First-principles data

DFT-r2SCAN predicts that IrCu2Al3 in Fmm2 has an E_form of -0.30 eV atom⁻¹.
PBE+D3 predicts that hexagonal close-packed Li has a cell volume per atom of 18.9 Å^3/atom. Measurements on it find a volume of 21.34 Å³/atom (78 K, diffraction).
WC predicts that Cu3PtAs2 in P-4m2, tetragonal has an electronic density of states near the Fermi level (within about 0.2 eV) of 0.386 states/eV per atom.
DFT-PBE gives PtCo4Fe5 in P4/mmm, tetragonal a spin polarization near E_F of -56.84 % and a largest on-site spin moment of 2.872 Bohr magnetons.
DFT-PBEsol predicts that Si7C3Ge4 in Imm2, orthorhombic (P = 5 GPa) has an a-axis lattice constant of 3.476 Å, a b lattice parameter of 3.482 Å, a c-axis length of 35.09 Å, a D_calc of 4.090 g/cc, an average nearest-neighbour interatomic distance of 2.106 Å and a minimum first-shell distance around Ge of 2.274 Å.
PET-MAD-S 1.6 (machine-learned potential) gives Pb2SSe in P3m1, trigonal an E_form of -0.56 eV atom⁻¹.
LAK gives a sheet of ZrSn2S6 (on the lattice of TiSn2S6) a VBM depth below vacuum of 6.99 eV.
DFT-r2SCAN gives Ca3BN2Br3 in R32, rhombohedral (+2% isotropic strain within the (0001) plane) an ε_⊥ (normal to the (0001) plane) of -1.444 %.
DFT-PBEsol predicts that AlSrSi in P-6m2, hexagonal has an E_form of -0.42 eV atom⁻¹.
DFT-PBEsol predicts that Ti2WHf2C5 in R3m, rhombohedral (ε_[1-100] = +0.75%, uniaxial) has an electronic density of states near the Fermi level (within about 0.2 eV) of 0.236 states/eV per atom, a strain energy E_s of 0.880 meV atom⁻¹ and a uniaxial stress (+ tensile, − compressive) of 3.555 GPa.
DFT-r2SCAN predicts that rhombohedral AlBiO3 (remark: doubtful) has a minimum first-shell distance around Bi of 2.305 Å and a longest Bi bond length in the first coordination shell of 2.522 Å.
DFT-PBEsol predicts that MoVSi in P-62m, hexagonal (P = 3 GPa) has an electronic density of states near the Fermi level (within about 0.2 eV) of 0.505 states/eV per atom.
optB88-vdW predicts that bcc Ta has an electronic density of states near the Fermi level (within about 0.2 eV) of 1.387 states/eV per atom and a Fermi-surface average of v_F of 5.850 10⁵ m/s.
PBE+U predicts that Fe3Na3TeO8 in C2/m, monoclinic has a largest on-site spin moment of 4.300 Bohr magnetons.
MACE-MPA-0 (machine-learned potential) gives SnGe in P6_3mc, hexagonal (ε_[0001] = +2.4%, uniaxial) a lowest q = 0 optical phonon frequency ν_opt (minus sign if imaginary) of 46.56 cm⁻¹.
SevenNet-l3i5 (machine-learned potential) predicts that Ge2OF5 in C2/m, monoclinic (remark: without LO-TO splitting) has a highest-frequency Γ mode without LO–TO splitting of 733 cm⁻¹.
PET-OMat-S (machine-learned potential) gives Os in P63/mmc (+2% uniaxial strain along [11-20], other dimensions held) (remark: without LO-TO splitting) a highest-frequency Γ mode without LO–TO splitting of 198 cm⁻¹.
DFT-PBE gives HgHf2 in I4/mmm, tetragonal an electronic density of states near the Fermi level (within about 0.2 eV) of 0.787 states/eV per atom and a Fermi-surface average of v_F of 3.602 10⁵ m/s.
HSE06@PBE predicts that KO3Cl in R3m has a computed band gap of 6.87 eV. In the lab, KO3Cl (P21/m) shows a band gap of 8.0 eV (reflection and photoemission yield spectra).
DFT-PBEsol gives PbSnSeTe in R3m (at 1 GPa) (remark: without LO-TO splitting) a highest-frequency Γ mode without LO–TO splitting of 126 cm⁻¹.
MACE-MPA-0 (machine-learned potential) gives β-tin Si in I41/amd a lowest q = 0 optical phonon frequency ν_opt (minus sign if imaginary) of 141.6 cm⁻¹.
DFT-r2SCAN gives Ni4GeSi3 in R3, rhombohedral (+0.5% isotropic strain within the (0001) plane) an electronic density of states near the Fermi level (within about 0.2 eV) of 0.332 states/eV per atom.
PET-OMat-S (machine-learned potential) gives Li2BiNbSe6 in P4/m a cell volume per atom of 26.5 Å^3/atom.
Tersoff (force field) gives Ge5Si3 in P3m1, trigonal (+1.5% isotropic strain within the (0001) plane) a strain energy E_s of 5.723 meV atom⁻¹ and an avg. in-plane stress (+ = tension) of 2.786 GPa.
rev-vdW-DF2 predicts that NbTaTiC3 in P3m1, trigonal has an electronic density of states near the Fermi level (within about 0.4 eV) of 0.327 states/eV per atom and a configurational energy relative to the ordered P-3m1 structure containing 33% unlike pairs of -0.836 meV atom⁻¹.
Stillinger-Weber (force field) predicts that HgCdSe2 in P-4m2, tetragonal has a Debye temperature Θ_D from the average sound velocity of 205.3 K.
TPSS gives CsCl-type PdMn (remark: not the ground state) a computed band gap of 0.00 eV. Experiment gives PdMn (P4/mmm) a band gap of 0 eV (metallic, no gap).
HSE06@PBE predicts that AlGaInN3 in P3m1, trigonal (ε_[0001] = +3.6%, uniaxial) has a computed lowest direct bandgap of 1.226 eV.
DFT (LDA) predicts that NiCo2Ru2 in R3m, rhombohedral has an electronic density of states near the Fermi level (within about 0.2 eV) of 1.341 states/eV per atom, a spin polarization near E_F of -25.53 % and a largest on-site spin moment of 1.594 Bohr magnetons.
DFT-PBE predicts that WCaO4 in I4_1/a, tetragonal (-2% isotropic strain within the (001) plane) has an ε_⊥ (normal to the (001) plane) of 1.617 %.
DFT-PBEsol predicts that ZnCdS2 in P3m1, trigonal (ε_[11-20] = +3%, uniaxial) (remark: doubtful: it includes the strain energy of another functional's geometry) has a strain energy E_s of 7.970 meV atom⁻¹.
DFT-r2SCAN predicts that TaLuO4 in P-4m2, tetragonal (P = 5 GPa) has an a-axis lattice constant of 3.529 Å, a c-axis length of 5.262 Å, a D_calc of 10.64 g/cc, an average nearest-neighbour interatomic distance of 2.074 Å and a minimum distance from Ta to any other atom of 2.010 Å. As measured, TaLuO4 (phase not stated) at ambient pressure has a density of 9.75 g/cm³.